Calculated properties

MACE-MPA-0 (machine-learned potential) run on NiCoSi2 (space group Pmc2_1) finished: volume = 12 Å³/atom
EAM (force field) run on FeCoNi (space group P2/m) finished: volume = 11 Å³/atom
GGA-PBE run on PbSnSi2Ge4 (space group Cm) finished: volume = 26 Å³/atom
GGA-PBEsol run on GaPt (space group P2_13) finished: volume = 15 Å³/atom
PET-MAD-S 1.6 (machine-learned potential) run on Ge2BiSbTe5 (space group Cm) finished: volume = 33 Å³/atom
GGA-PBEsol run on NbPS (space group Immm) finished: volume = 16 Å³/atom; vs measured: volume = 16.08 Å³/atom (diffraction)
r²SCAN run on spinel magnesium indate finished: volume = 13 Å³/atom
GGA-PBE run on GaIn5As6 (space group Cm) finished: volume = 29 Å³/atom
r²SCAN run on SiSbAsO7 (space group P6_3) finished: volume = 14 Å³/atom
GGA-PBEsol run on Li2TiO3 (space group Immm) finished: volume = 8 Å³/atom; vs measured: Li2TiO3 (C2/c): volume = 8.86 Å³/atom (diffraction)
GGA-PBEsol run on ordered CdTe0.75Se0.25 (space group P6_3mc) finished: volume = 33 Å³/atom
SevenNet-l3i5+D3(BJ) (machine-learned potential) run on AlIn3P2O10 (space group P1) finished: volume = 13 Å³/atom
PET-OMat-S (machine-learned potential) run on α-elemental tin (space group Fd-3m) finished: volume = 37 Å³/atom; vs measured: volume = 34.19 Å³/atom (diffraction)
vdW-DF-C09 run on Co3Mn (space group Pm-3m) (remark: doubtful) finished: volume = 10 Å³/atom
GGA-PBE run on rutile iridium(IV) oxide finished: volume = 11 Å³/atom; vs measured: volume = 10.68 Å³/atom (diffraction)
PBE+D3(BJ) run on NbSSe (space group Pm) finished: volume = 20 Å³/atom
GGA-PBEsol run on TaScC2 (space group R-3m) finished: volume = 11 Å³/atom
PET-OMAD-S (machine-learned potential) run on tetragonal dicopper sulfide finished: volume = 14 Å³/atom; vs measured: volume = 15.02 Å³/atom (diffraction)
PET-OMAD-S (machine-learned potential) run on Tl2Pt4P3I3 (space group P3m1) finished: volume = 23 Å³/atom
GGA-PBEsol run on Cd5ZnP2BiAs (space group Amm2) finished: volume = 25 Å³/atom
PET-OMat-S (machine-learned potential) run on Al6MoTi (space group C2/m) finished: volume = 15 Å³/atom
MACE-MPA-0 (machine-learned potential) run on Sn2MgCdO6 (space group R3) finished: volume = 13 Å³/atom
PW91 run on Sn2GeSi3N8 (space group Pm) finished: volume = 13 Å³/atom
r²SCAN run on ordered W0.5Mo0.5 (space group Cmmm) finished: volume = 16 Å³/atom
MACE-MPA-0 (machine-learned potential) run on Bi2OSe2 (space group P4/nmm) finished: volume = 25 Å³/atom
PET-OMat-S (machine-learned potential) run on ordered Ta1.5Nb0.5O5 (space group Amm2) finished: volume = 18 Å³/atom
DFT-LDA run on alpha-nickel sulphide (space group P6_3/mmc) finished: volume = 12 Å³/atom; vs measured: volume = 13.71 Å³/atom (300 K, diffraction)
GGA-PBEsol run on CSn7 (space group P-43m) finished: volume = 29 Å³/atom
GGA-PBEsol run on NbZrCN (space group P3m1) finished: volume = 11 Å³/atom
MACE-MPA-0+D3(BJ) (machine-learned potential) run on Ti3SnO8 (space group P3m1) finished: volume = 26 Å³/atom
GGA-PBEsol run on ZnCu (space group R-3m) finished: volume = 12 Å³/atom; vs measured: ZnCu (Pm-3m): volume = 12.77 Å³/atom (diffraction)
GGA-PBE run on Mg7CaSi4 (space group P-43m) finished: volume = 23 Å³/atom